First-principles data

Within AM05, tetragonal Ni1 V1 in P4/nmm, no. 129 is found to have a D(E) averaged from about 0.2 eV below to about 0.2 eV above E_F of 0.838 states/eV per atom and a ⟨v_F⟩ of 2.703 10⁵ m/s. Within GAM, LaY2Co4Ga2 in C2/m (+2.25% uniaxial strain along [001], other dimensions held) is found to have a D(E) averaged from about 0.2 eV below to about 0.2 eV above E_F of 1.052 states/eV per atom, a spin polarization ratio near the Fermi energy of -37.93 % and a maximum local spin moment of 1.400 μB. Within r2SCAN+D3(BJ), tetragonal Ag1 Ti2 in I4/mmm, no. 139 (-2.25% [001] uniaxial strain, lateral dimensions fixed) is found to have a D(E) averaged from about 0.2 eV below to about 0.2 eV above E_F of 0.511 states/eV per atom, a ⟨v_F⟩ of 4.047 10⁵ m/s, an elastic strain energy of 4.055 meV per atom and a σ_uniaxial (tensile > 0) of -3.795 GPa. Within DFT-HSE06, Mn6NiBi2 in P-62m is found to have a D(E) averaged from about 0.2 eV below to about 0.2 eV above E_F of 0.168 states/eV per atom and a maximum local spin moment of 4.486 μB. Within DFT-r2SCAN, tetragonal Cr1 Hf2 Rh1 in P4/mmm, no. 123 (in the Ti2CrRh lattice) is found to have a D(E) averaged from about 0.2 eV below to about 0.2 eV above E_F of 0.692 states/eV per atom and a ⟨v_F⟩ of 3.662 10⁵ m/s. orthorhombic Pb1 Se1 in Amm2, no. 38 (in the PbS lattice) was studied in DFT-r2SCAN, where its D(E) averaged from about 0.2 eV below to about 0.2 eV above E_F equals 0.026 states/eV per atom. Within DFT-r2SCAN, tetragonal Mn3 N2 in I4/mmm, no. 139 (+3% uniaxial deformation along [001]) (remark: not the ground state) is found to have a D(E) averaged from about 0.2 eV below to about 0.2 eV above E_F of 0.470 states/eV per atom, a spin polarization ratio near the Fermi energy of -5.48 % and a maximum local spin moment of 3.216 μB. When unstrained Mn3 N2 (I4/mmm) is measured, the ordered moment is 3.4 μB (for Mn, 11 K, neutron powder diffraction). Within DFT-HSE06, L10 NiFe is found to have a D(E) averaged from about 0.2 eV below to about 0.2 eV above E_F of 0.440 states/eV per atom, a spin polarization ratio near the Fermi energy of -55.53 % and a maximum local spin moment of 3.163 μB. In the lab, NiFe (alloy, Fm-3m) shows an ordered moment of 2.6 μB (for Fe, neutron diffuse scattering). Within HSE12s, rhombohedral Ag3 Sr1 in R-3m, no. 166 is found to have a D(E) averaged from about 0.2 eV below to about 0.2 eV above E_F of 0.322 states/eV per atom and a ⟨v_F⟩ of 9.332 10⁵ m/s. tetragonal Ag2 Mg1 Sn1 in P4/mmm, no. 123 was studied in DFT-PBEsol, where its D(E) averaged from about 0.2 eV below to about 0.2 eV above E_F equals 0.313 states/eV per atom, its VRH shear modulus G equals 23.59 GPa, its isotropic Young's modulus in the Voigt–Reuss–Hill (VRH) scheme equals 64.44 GPa, its c11 equals 115.5 GPa, its c12 equals 55.38 GPa and its c13 equals 67.37 GPa. Within DFT (LDA), tetragonal Au3 Co1 in I4/mmm, no. 139 (remark: not the ground state) is found to have a D(E) averaged from about 0.2 eV below to about 0.2 eV above E_F of 1.418 states/eV per atom, a ⟨v_F⟩ of 2.174 10⁵ m/s, a spin polarization ratio near the Fermi energy of -78.45 %, a VRH shear modulus G of 33.02 GPa, an isotropic Young's modulus in the Voigt–Reuss–Hill (VRH) scheme of 93.81 GPa and a c11 of 214.3 GPa. orthorhombic Fe1 Mn1 Ni5 Pd1 in Amm2, no. 38 was studied in v2-sregTM, where its D(E) averaged from about 0.2 eV below to about 0.2 eV above E_F equals 0.588 states/eV per atom, its spin polarization ratio near the Fermi energy equals -47.36 % and its maximum local spin moment equals 3.521 μB. WCoRu3 in Cm (+1% uniaxial strain along [001], other dimensions held) was studied in DFT-PBEsol, where its D(E) averaged from about 0.2 eV below to about 0.2 eV above E_F equals 0.997 states/eV per atom, its elastic strain energy equals 1.895 meV per atom and its σ_uniaxial (tensile > 0) equals 4.858 GPa. tetragonal Ge1 Pb1 Te6 in P4/mmm, no. 123 (+2.4% (110) biaxial strain) was studied in DFT-HSE06, where its D(E) averaged from about 0.2 eV below to about 0.2 eV above E_F equals 0.319 states/eV per atom. hexagonal Al1 Co1 Pt1 in P63/mmc, no. 194 was studied in DFT-r2SCAN, where its D(E) averaged from about 0.2 eV below to about 0.2 eV above E_F equals 0.527 states/eV per atom, its spin polarization ratio near the Fermi energy equals -54.22 % and its maximum local spin moment equals 1.389 μB. Within DFT-PBEsol, rhombohedral Hf3 Ru4 Zn1 in R-3m, no. 166 (+3% (0001) biaxial strain) is found to have a D(E) averaged from about 0.2 eV below to about 0.2 eV above E_F of 0.465 states/eV per atom, an elastic strain energy of 29.82 meV per atom and a mean in-plane stress σ_∥ (positive = tensile) of 9.873 GPa.